DFT results

MgZrCo2 (Fm-3m), (110) surface plane, t_film = 8.6 Å by r2SCAN → density of states within about 0.2 eV of the Fermi energy 0.684 states/eV per atom
Ru11Rh3 (P3m1), Ag_Ru center (site 11 of 11), 3.03% Ag doping by r2SCAN → density of states within about 0.4 eV of the Fermi energy 0.902 states/eV per atom
Sc2Pt8As (P4/mmm), neutral V_Pt center (site 3 of 3), 33-site supercell by BEEF-vdW → density of states within about 0.4 eV of the Fermi energy 0.421 states/eV per atom
WMoS3Se, As_S center (site 2 of 3) in a sheet, 5.56% As doping by r2SCAN+rVV10 (remark: doubtful) → WF 5.70 eV
AuInTe2 (P2_1), Sb_Te center (4-fold site), substituted fraction x = 1/16 by HSE06 → calculated largest Eg near the Fermi energy 0.357 eV, calculated gap between the highest occupied and lowest unoccupied levels 0.000 eV
TiV2Ir (F-43m), (110) surface plane, t_film = 4.3 Å by r2SCAN → WF 4.41 eV
LaAg8Te6 (R-3), Sb_Ag center (7-fold site), substituted fraction x = 1/16 by r2SCAN → density of states within about 0.4 eV of the Fermi energy 0.065 states/eV per atom
V2GaC (R3m) by MACE-MPA-0 (machine-learned potential) → frequency of the lowest Γ-point optical mode (negative values denote imaginary frequencies) 113.6 cm-1
Ba2SrGa (P4/mmm), (110) surface plane, t_film = 5.8 Å by PET-OMAD-S (machine-learned potential) → E_surf 0.31 J/m²
BaZnCl4 (Pbcn) by r2SCAN → atomic volume 28.7 Å3/atom [expt.: volume 28.37 Å³/atom (diffraction)]
SrB2PtO6 (R-3), Ga_B center, substituted fraction x = 1/8 by r2SCAN → substitution energy 2.54 eV
Ga4AlPSb4 (R3m), (11-20) surface plane, t_film = 6.4 Å by PBEsol → E_surf 0.58 J/m²
La3NiIn5 (P31m), Tl substituting for In (9-fold site), 1 in 15 by SG4 → density of states within about 0.4 eV of the Fermi energy 0.611 states/eV per atom
Fe2CoNi (R3m), (11-20) surface plane, t_film = 7.4 Å by LDA (remark: doubtful: the cells may differ in a second way, such as a distortion that only some of them made, so their differences needn't come from the stated change) → density of states within about 0.2 eV of the Fermi energy 1.140 states/eV per atom, spin polarization P close to the Fermi level -71.48 %
MgCo3Al2, (110)-oriented slab, ~8 Å thick, outermost Al replaced by In by PBEsol → WF 4.18 eV
Fe7Co5Ni2 (P4/mmm), Pt_Fe center (site 4 of 4), 14.3% Pt doping by r2SCAN (remark: doubtful) → unit cell dimension a 2.851 Å, cell length c 20.05 Å, mean dopant–neighbour distance over the 14 closest atoms 2.735 Å
CsAgSe4 (P2_12_12_1), (001) surface plane, t_film = 13.9 Å by PBEsol+D3(BJ) → ionisation energy 3.77 eV
Ir5CoAl4 (P4/mmm) by HISS → magnetic moment 0.26 μB/atom
SrMg4In8 (C2/m), neutral In_Mg center, 26-site supercell by r2SCAN+rVV10 → density of states within about 0.4 eV of the Fermi energy 0.398 states/eV per atom
V-phase Sc2AlSi2, (100) surface plane, t_film = 9.8 Å by BLYP → calculated electronic band gap 0.00 eV
Mg4Pd5Au (P4/mmm) by r2SCAN+SOC → density of states within about 0.2 eV of the Fermi energy 0.276 states/eV per atom
SrSn2Ge2, (11-20) film, about 10 Å thick (on the ordered crystal's own axes), with Pb for the outermost Sn by HSE06 (remark: doubtful: this k-mesh is coarse for a metal) → WF 3.67 eV
MgAgCl3 (R-3), (11-20) surface plane, t_film = 6.5 Å by HSE06 → ionisation energy 7.98 eV
AgCu2Al4 (I4mm), (100) surface, 6.9 Å film by r2SCAN (remark: doubtful: the cell's symmetry or starting geometry may have kept it from a lower structure) → WF 4.06 eV
Ac2SiBr2 (P-3m1) by HISS → calculated electronic band gap 0.98 eV
Pd2Ge (P31m), Ni_Ge center (site 1 of 2), substituted fraction x = 1/9 by HSE06 → density of states within about 0.4 eV of the Fermi energy 0.233 states/eV per atom, spin polarization P close to the Fermi level -0.77 %, total magnetic moment per cell 1.982 μB, largest on-site spin moment 1.618 μB
KNaPdSe2 (Cmc2_1) by PBE0 → calculated largest Eg near the Fermi energy 2.486 eV, calculated gap between the highest occupied and lowest unoccupied levels 2.486 eV
CaThBr6 (Pmma), freestanding sheet, layer count 2 by HSEsol+SOC (remark: doubtful: the cell may not be fully relaxed) → ionisation energy 7.14 eV
RbKMgH4 (I4mm), (100) surface, 10.1 Å film by sX-LDA (remark: doubtful: it includes the strain energy of another functional's geometry) → E_surf 0.43 J/m²
Pd5HgSe (P4/mmm), Cl_Se center, substituted fraction x = 1/4 by PBEsol → substitution energy 1.84 eV
NbSe2Cl2 (P-1), sheet, 2 layers by HSE06+D3 → ionisation energy 5.85 eV
Au4Cu2Zn3, (001)-oriented slab, thickness ≈ 12 Å, indices referred to the ordered cell by vdW-DF-cx → WF 4.47 eV